Ca2Ni2Zn(100) slab (No. 71), 4.1 Å film by r2SCAN+rVV10 => density of electronic states g(E) within roughly 0.2 eV on either side of the Fermi level 0.511 states/eV per atom
Co4PtNi3 (No. 160) by EAM (force field) => bulk elastic modulus 180 GPa
Mn2Ga2Si(10-10) slab (No. 164), 10.4 Å film by DFT-HSE06 => magnetic moment per atom 1.31 μB/atom
VO2 (C2/m) by LAK (remark: doubtful: it includes the strain energy of another functional's geometry) => ΔEf -2.67 eV atom⁻¹ [experimental value: VO2 (P21/c): formation enthalpy -713.8 kJ/mol (298 K, Kubaschewski thermochemical tables)]
rhombohedral PbZrO3 (No. 161) by MACE-MPA-0 (machine-learned potential) => ΔEf -2.60 eV atom⁻¹
Sc5GaN6 (C2/m) by DFT-HSE06 => computed minimum direct energy gap 2.453 eV
Y2C3N6 (No. 12) by DFT-PBEsol => G_VRH 45.71 GPa, Young's modulus (Voigt–Reuss–Hill average) 120.3 GPa, Poisson's ratio (Voigt–Reuss–Hill average) 0.316, polycrystalline longitudinal elastic wave velocity vl 6.865 km s⁻¹, speed of sound (shear waves, polycrystal) 3.560 km s⁻¹, θD^el 511.6 K
Sr5Bi2O2 (No. 123) by DFT-r2SCAN => effective mass of electrons 0.22 mₑ